MnFe2PtB2 [I41md]
functional: r²SCAN
shear modulus: 99 GPa
Young's modulus: 256 GPa

tetragonal CsHgF2 [P4/nmm, no. 129]
functional: r²SCAN
shear modulus: 6 GPa
Young's modulus: 16 GPa

CoInIrS4 [I-42d]
functional: r2SCAN+rVV10
remark: the magnetic order is undecided
net moment: 0.11 μB/atom

trigonal BiAsS3 [P-3m1, no. 164]
functional: r2SCAN+rVV10
computed band gap: 0.94 eV

BaAl2Ge [C2/m], no spin
functional: r²SCAN
volume: 25.6 Å³/atom

monoclinic Y2Cr2S5 [P21/c, no. 14]
functional: r2SCAN+rVV10
computed band gap: 0.27 eV

monoclinic BiOsO4 [C2/c, no. 15]
functional: r²SCAN
net moment: 0.00 μB/atom

rhombohedral K4HgP2 [R-3m, no. 166]
functional: r2SCAN+rVV10
volume: 34.9 Å³/atom
experimental value: volume 35.78 Å³/atom (diffraction)

FeSe [P42/mnm]
functional: r²SCAN
volume: 22.0 Å³/atom
experimental value: FeSe (P4/nmm): volume 19.68 Å³/atom (293 K, diffraction)

monoclinic NiCoIr2O6 [P21/m, no. 11]
functional: r2SCAN+U
largest atomic moment: 2.52 μB
magnetisation: 0.00 T
lead of parallel spins over the best other order: -49 meV per magnetic atom

monoclinic CaMg9V5O15 [Cm, no. 8]
functional: r2SCAN+U
largest atomic moment: 2.21 μB
magnetisation: 0.00 T
lead of parallel spins over the best other order: -166 meV per magnetic atom

Y3BiO6 [P-1]
functional: r2SCAN+rVV10
computed band gap: 2.34 eV

tetragonal V3Fe2C2 [I4/mmm, no. 139]
functional: GGA-PBEsol
bulk modulus: 271 GPa

monoclinic SbB2O3F3 [P21, no. 4]
functional: HSE
computed least direct gap: 6.75 eV

triclinic RbSc3In3(NO2)F20 [P-1, no. 2]
functional: r²SCAN
density: 3.58 g/cm³
energy above competing phases: 17 meV/atom
cohesive energy: 4.69 eV/atom

orthorhombic Zn3Be2O5 [Pna21, no. 33]
functional: r2SCAN+rVV10
net moment: 0.00 μB/atom